Calculated properties

Task: estimate the DFT (PBEsol) result for Ga5AlAs4Sb2 in Pmm2.
Answer: bulk elastic modulus 62 GPa

Task: estimate the MACE-MPA-0 (machine-learned potential) result for MgSnSiO5 in Cc.
Answer: V/N 12.3 Å^3/atom

Task: estimate the DFT-LDA result for PdAu2Sn4 in R-3m (+3% uniaxial strain along [0001]).
Answer: electronic DOS in a window of about ±0.2 eV centered on the Fermi energy 0.416 states/eV per atom

Task: estimate the HSE06 hybrid DFT result for V3WGa2C2 in P3m1 (remark: doubtful: it includes the strain energy of another functional's geometry).
Answer: ΔE_f -0.48 eV atom⁻¹

Q: What does HSE06 hybrid DFT give for YZrFeAl3 in R3m (remark: doubtful)?
A: The lowest optical phonon frequency at Γ (imaginary shown as negative) is 130.0 cm⁻¹.

Task: estimate the r2SCAN meta-GGA result for InAl3P3Bi in P3m1 (at 1.5 GPa).
Answer: a 4.053 angstrom, lattice parameter c 13.43 angstrom, crystallographic density D_x 4.327 g/cm3, mean nearest-neighbor separation 2.431 angstrom, min. Bi–1NN distance 2.612 angstrom and longest center-to-vertex distance in the Bi coordination polyhedron 2.701 angstrom

Task: estimate the HSE06 hybrid DFT result for MgYAuGa in F-43m (+2% uniaxial strain along [110]).
Answer: V/N 20.6 Å^3/atom

Q: What does DFT (PBEsol) give for Mg2Mn3O8 in P63mc (remark: doubtful: the cells may differ in a second way, such as a distortion that only some of them made, so their differences needn't come from the stated change)?
A: The V/N is 10.1 Å^3/atom.

Q: What does r2SCAN meta-GGA give for Sn2GePb5 in Cmm2 (+1% biaxial strain in the (001) plane)?
A: The electronic DOS in a window of about ±0.2 eV centered on the Fermi energy is 0.201 states/eV per atom, the ΔE vs. the undeformed cell is 0.990 meV per atom and the average in-plane stress (tensile positive) is 0.398 GPa.

Task: estimate the rev-vdW-DF2 result for titanium diselenide (TiSe2) in Pbcn (-2.4% biaxial strain in the (001) plane, other dimensions held) (remark: doubtful).
Answer: electronic DOS in a window of about ±0.4 eV centered on the Fermi energy 0.417 states/eV per atom

Q: What does HSE06 hybrid DFT give for HfTa in Fd-3m?
A: The electronic DOS in a window of about ±0.2 eV centered on the Fermi energy is 1.277 states/eV per atom and the average electron speed at the Fermi level is 4.142 10⁵ m/s.

Q: What does HSE12s give for TiTaAlC in P-6m2?
A: The calculated E_g is 0.00 eV.

Q: What does r2SCAN+D3(BJ) give for α-zirconium nitride chloride?
A: The lowest optical phonon frequency at Γ (imaginary shown as negative) is 83.80 cm⁻¹, the κ_l,avg (300 K) is 12.20 W/m-K and the average lattice thermal conductivity of the isotopically pure crystal at 300 K is 12.54 W/m-K.

Task: estimate the HSE06 hybrid DFT result for HfTiSn2C4 in P3m1 (-3% biaxial strain in the (11-20) plane).
Answer: calculated E_g 1.78 eV

Q: What does r2SCAN meta-GGA give for BaLuO6I in P312 (+3% biaxial strain in the (0001) plane, other dimensions held)?
A: The average in-plane stress (tensile positive) is 7.177 GPa.

Task: estimate the r2SCAN meta-GGA result for Ir2Bi2SeS in P21.
Answer: CBM effective mass 0.36 mₑ

Task: estimate the DFT (PBEsol) result for HfZn5 in Cmmm.
Answer: electronic DOS in a window of about ±0.2 eV centered on the Fermi energy 0.342 states/eV per atom

As measured, Si (Fd-3m) has a volume of 20.02 Å³/atom (diffraction).
Task: estimate the DFT-LDA result for 2H-silicon.
Answer: V/N 19.6 Å^3/atom

Measurements on CuNb3O8 (P21/c) find a volume of 11.67 Å³/atom (diffraction).
Q: What does MACE-MPA-0 (machine-learned potential) give for CuNb3O8 in C2/c?
A: The V/N is 12.2 Å^3/atom.

Q: What does DFT (PBEsol) give for La4Pd3O8 in I4/mmm (-0.8% biaxial strain in the (001) plane) (remark: without LO-TO splitting)?
A: The top zone-centre optical mode is 630 cm⁻¹.

Q: What does r2SCAN meta-GGA give for Au2HgGeTe4 in I-42m (+0.5% uniaxial strain along [100])?
A: The electronic DOS in a window of about ±0.2 eV centered on the Fermi energy is 0.107 states/eV per atom, the ΔE vs. the undeformed cell is 0.067 meV per atom and the uniaxial tensile stress (negative in compression) is 0.131 GPa.

Q: What does r2SCAN meta-GGA give for Ta3Nb2CN4 in P-6m2?
A: The electronic DOS in a window of about ±0.2 eV centered on the Fermi energy is 0.283 states/eV per atom.

Task: estimate the DFT (PBEsol) result for KLiBeTe2 in P3m1.
Answer: ΔE_f -0.69 eV atom⁻¹

Task: estimate the r2SCAN+rVV10 result for W4Se5Te3 in P3m1 (+2% uniaxial strain along [1-100]).
Answer: ΔE vs. the undeformed cell 4.565 meV per atom and uniaxial tensile stress (negative in compression) 3.219 GPa

Q: What does SCAN+rVV10 give for Mg5S2Te3 in I-4m2?
A: The V/N is 28.4 Å^3/atom.

Task: estimate the SevenNet-l3i5 (machine-learned potential) result for Mg6La4LiAg in Fmm2.
Answer: ΔE_f -0.11 eV atom⁻¹

Task: estimate the rMS-RPBEl result for GaAl5N4P2 in P3m1 (at 1.5 GPa).
Answer: calculated E_g 0.00 eV

Q: What does r2SCAN meta-GGA give for Hg5Se4Te in R3m?
A: The lowest optical phonon frequency at Γ (imaginary shown as negative) is 15.01 cm⁻¹.

Task: estimate the LC-ωPBE result for Zr2N2Se in P-3m1.
Answer: calculated lowest direct band-gap energy E_dir 7.355 eV

Task: estimate the Stillinger-Weber (force field) result for HgZnTe2 in P3m1.
Answer: V/N 30.9 Å^3/atom

Q: What does HSE06 hybrid DFT give for Ti2FeIr2NiAl2 in P-4m2?
A: The electronic DOS in a window of about ±0.2 eV centered on the Fermi energy is 0.256 states/eV per atom, the isotropic shear modulus μ (Hill approximation) is 108.0 GPa, the VRH Young's modulus is 279.3 GPa, the elastic stiffness coefficient c11 is 398.6 GPa, the elastic stiffness coefficient c12 is 102.6 GPa and the elastic stiffness coefficient c13 is 171.7 GPa.

Q: What does r2SCAN meta-GGA give for LaAu4In in F-43m (on the lattice of LaCu4In)?
A: The electronic DOS in a window of about ±0.2 eV centered on the Fermi energy is 0.261 states/eV per atom.